Simulation summary

tetragonal Sr2RuNbO6 (strontium ruthenium niobium oxide) (space group P4/mmm) | DFT-PBE | average DOS within approximately ±0.2 eV of the Fermi level 0.256 states/eV per atom | spin polarization near the Fermi level -43.28 % | max. atomic spin moment m_s 0.852 μ_B
trigonal W4SeTe7 (space group P3m1), -3% uniaxial strain along [1-100] | HSE06@PBE | computed minimum direct band gap 1.193 eV
monoclinic Hg4TeSeS2 (space group Cm) | DFT-PBE (remark: doubtful: it includes the strain energy of another functional's geometry) | enthalpy of formation -0.17 eV per atom
hexagonal molybdenum monocarbide (space group P6_3/mmc) | DFT-PBE | enthalpy of formation -0.04 eV per atom [observed: MoC (simple hexagonal, P-6m2): formation enthalpy -0.0435 eV/atom (298 K)]
cubic MnN2O6 (space group Pa-3), +1% uniaxial strain along [111] | PET-OMat-S (machine-learned potential) | atomic volume 13.4 Å³ per atom [observed: unstrained MnN2O6 (Pa-3): volume 11.85 Å³/atom (diffraction)]
wurtzite SiGe (space group P63mc) | r²SCAN+rVV10 | enthalpy of formation 0.03 eV per atom
rhombohedral Sb (space group R-3m), +2% biaxial strain in the (0001) plane | PBE+D3 (remark: doubtful) | average DOS within approximately ±0.2 eV of the Fermi level 0.069 states/eV per atom
rhenium ditelluride, 2D slab | DFT-PBEsol (remark: without LO-TO splitting) | highest phonon wavenumber at q = 0 (without LO–TO splitting) 229 1/cm
rhombohedral intermetallic Nb3V3Ru2 (space group R3m) | PET-OMat-S (machine-learned potential) | atomic volume 15.3 Å³ per atom
rhombohedral PbSiGe2 (space group R3m), on the lattice of SnSiGe2 | WC | computed band-gap energy 0.00 eV
monoclinic InGaScAlO6 (space group Cm), -1.2% biaxial strain in the (001) plane | BLYP | elastic strain energy 3.173 meV/atom | mean in-plane stress (negative in compression) -3.422 GPa
orthorhombic K2CrO3 (potassium chromium oxide) (space group Cmce) | PBE+U | lattice parameter a 5.797 Å | b 11.55 Å | lattice parameter c 12.88 Å
rhombohedral perovskite potassium niobate, -1.6% uniaxial strain along [11-20] | DFT-PBE (remark: without LO-TO splitting) | highest phonon wavenumber at q = 0 (without LO–TO splitting) 614 1/cm [observed: unstrained KNbO3 (R3m): highest zone-centre phonon 600 cm⁻¹ (A1(TO) frequency)]
layered hexagonal AlN (space group P63/mmc), started as P63/mmc | GW (G₀W₀@PBE) | computed band-gap energy 4.77 eV [observed: AlN (phase not stated): band gap 6.2 eV (extrapolated to 0 K, Varshni fit)]
AuNi3Ag2Sn2 (space group Pmm2) | SevenNet-l3i5 (machine-learned potential) | bulk modulus B_0 127 GPa
tetragonal CaAl2HfO6 (calcium aluminum hafnium oxide) (space group P4/mmm) | MS2 | m_e* 0.58 m₀
tetragonal PrNi2B2C (space group I4/mmm), +2.4% biaxial strain in the (110) plane | DFT-PBEsol | atomic volume 11.2 Å³ per atom
IrPdSi2 (space group Pmn21), +1.5% biaxial strain in the (001) plane | DFT-PBEsol | atomic volume 14.5 Å³ per atom
tetragonal intermetallic Ag2CuAl (space group P4/mmm) | DFT-PBEsol | average DOS within approximately ±0.2 eV of the Fermi level 0.285 states/eV per atom | ⟨v_F⟩ 11.03 10⁵ m/s
ReO3-type aluminum fluoride, +3% uniaxial strain along [001], other dimensions held | GW (G₀W₀@LDA) | computed minimum direct band gap 12.92 eV [observed: unstrained AlF3 (R-3c): band gap 11.0 eV (approximate value)]
L10 FeNi (space group P4/mmm), -1% biaxial strain in the (001) plane | DFT-PBEsol | average DOS within approximately ±0.2 eV of the Fermi level 0.629 states/eV per atom | ⟨v_F⟩ 4.604 10⁵ m/s | spin polarization near the Fermi level -26.74 % | max. atomic spin moment m_s 2.510 μ_B | mean in-plane stress (negative in compression) -2.707 GPa [observed: unstrained Fe0.5Ni0.5 (alloy, Fm-3m): ordered moment 2.6 μB (for Fe, neutron diffraction and magnetometry)]
hexagonal CsSr2AsI2 (space group P-6m2) | PET-MAD-S 1.6 (machine-learned potential) | elastic stiffness constant C44 14.29 GPa | ν_VRH 0.333 | v_L (polycrystal) 2.717 km/s | isotropic aggregate V_S 1.359 km/s | Debye temperature (elastic) 131.8 K
AlB2-type ThNi2 | r²SCAN+rVV10 | average DOS within approximately ±0.2 eV of the Fermi level 1.085 states/eV per atom | ⟨v_F⟩ 3.027 10⁵ m/s
tetragonal HfZr3O8 (hafnium zirconium oxide) (space group P-4m2), +1.2% uniaxial strain along [001] | DFT-PBE | lattice parameter a 3.612 Å | lattice parameter c 10.68 Å | ρ_calc 6.916 g/cm3 | ⟨d_NN⟩ 2.072 Å | min. O–1NN distance 2.068 Å | first-shell O bond distance (max.) 2.074 Å
MgMnZnN3 (space group Cc) | DFT-PBE | magnetic moment per atom 0.33 μB/atom
tetragonal SrPbRu2O6 (strontium lead ruthenium oxide) (space group I-42m) | RPBE (remark: doubtful: it includes the strain energy of another functional's geometry) | enthalpy of formation -1.22 eV per atom
trigonal LiSbTe2 (space group P-3m1), -3% uniaxial strain along [0001] | HSE06@PBE | computed band-gap energy 0.81 eV
rhombohedral MnBi2P2I2 (space group R-3m), -0.5% biaxial strain in the (0001) plane | rev-vdW-DF2 | max. atomic spin moment m_s 4.051 μ_B | elastic strain energy 0.452 meV/atom | mean in-plane stress (negative in compression) -0.426 GPa
monoclinic SnGe3Te4 (space group C2/m) | MACE-MPA-0 (machine-learned potential) | enthalpy of formation -0.15 eV per atom
SnGe3Se3Te (space group Pm) | SCAN (remark: doubtful: it includes the strain energy of another functional's geometry) | enthalpy of formation -0.17 eV per atom
trigonal Sc2GaN3 (scandium gallium nitride) (space group P-3m1) | SevenNet-l3i5 (machine-learned potential) (remark: without LO-TO splitting) | highest phonon wavenumber at q = 0 (without LO–TO splitting) 659 1/cm
trigonal Ga2NAs (space group P3m1), +1.2% biaxial strain in the (0001) plane | DFT (r2SCAN) | lattice parameter a 3.644 Å | lattice parameter c 11.83 Å | ρ_calc 5.576 g/cm3 | ⟨d_NN⟩ 2.121 Å | min. As–1NN distance 2.335 Å | first-shell As bond distance (max.) 2.468 Å